{"compound": "PbSiGe2", "space_group": "Ima2", "system": "C2 ordering", "method": "DFT (PBEsol)", "density ρ [g/cc]": 6.077, "average nearest-neighbor distance [Å]": 2.488, "lattice parameter a [Å]": 8.368, "cell length b [Å]": 8.425, "c lattice constant [Å]": 11.80}
{"compound": "ordered In0.5GaAl0.5O3", "space_group": "R3", "system": "(0001) in-plane biaxial strain of -0.75%", "method": "HSE06@PBE", "computed bandgap [eV]": 4.09}
{"compound": "AlInGa2S6", "space_group": "R3", "system": "+1.5% uniaxial strain along [11-20]", "method": "DFT-LDA", "average electron effective mass [mₑ]": 0.11}
{"compound": "PbMg2I6", "space_group": "R3m", "method": "MACE-MPA-0+D3(BJ) (machine-learned potential)", "lowest zone-centre optic mode frequency (negative when imaginary) [1/cm]": 15.24}
{"compound": "Fe3CoMn3", "space_group": "Cm", "system": "(100) in-plane biaxial strain of -0.5%", "method": "MACE-MPA-0 (machine-learned potential)", "elastic strain energy [meV per atom]": 0.359, "mean in-plane stress σ_∥ (positive = tensile) [GPa]": -1.132}
{"compound": "AgCuS", "space_group": "Cmcm", "system": "under an applied pressure of 15 GPa", "experimental value": "AgCuS (Cmcm) at ambient pressure: volume 18.00 Å³/atom (diffraction)", "method": "PET-OMat-S (machine-learned potential)", "V/N [Å³/atom]": 14.4}
{"compound": "LiAgTe", "space_group": "P4/nmm", "method": "PBE+SOC", "formation energy from the elements [eV atom⁻¹]": -0.44}
{"compound": "ordered PbZr0.5Ti0.5O3", "space_group": "P4mm", "method": "r2SCAN meta-GGA", "remark": "doubtful: it includes the strain energy of another functional's geometry", "formation energy from the elements [eV atom⁻¹]": -2.67}
{"compound": "Sr6SiN2S", "space_group": "P4/mmm", "method": "r2SCAN0", "computed bandgap [eV]": 1.60}
{"compound": "Hf5ZrN6", "space_group": "C2/m", "method": "DFT-LDA", "density of states N(E) averaged over approximately E_F ± 0.4 eV [states/eV per atom]": 0.294}
{"compound": "Sr2PbSnO6", "space_group": "Fm-3m", "method": "DFT (PBEsol)", "V/N [Å³/atom]": 14.2}
{"compound": "Sb2Te3", "space_group": "R-3m", "experimental value": "volume 31.97 Å³/atom (302 K, diffraction)", "method": "PBE+D3", "V/N [Å³/atom]": 32.8}
{"compound": "stishovite (SiO2)", "space_group": "P4_2/mnm", "experimental value": "volume 7.76 Å³/atom (diffraction)", "method": "PBE+D3(BJ)", "V/N [Å³/atom]": 7.9}
{"compound": "MgGeSn4O6", "space_group": "P4mm", "system": "under an applied pressure of 1.5 GPa", "method": "DFT-LDA", "average electron effective mass [mₑ]": 0.31}
{"compound": "Ag3In", "space_group": "P-6m2", "method": "DFT (PBE)", "lattice parameter a [Å]": 3.089, "c lattice constant [Å]": 9.443, "density ρ [g/cc]": 9.330, "average nearest-neighbor distance [Å]": 2.932, "minimum nearest-neighbour distance for Ag [Å]": 2.905}
{"compound": "Ir3Si", "space_group": "Pm-3m", "experimental value": "Ir3Si (I4/mcm): density 18.511 g/cm³ (X-ray)", "method": "DFT (PBE)", "density ρ [g/cc]": 17.86, "average nearest-neighbor distance [Å]": 2.709, "lattice parameter a [Å]": 3.831, "⟨d⟩ from the Ir site to its 12 NNs [Å]": 2.709}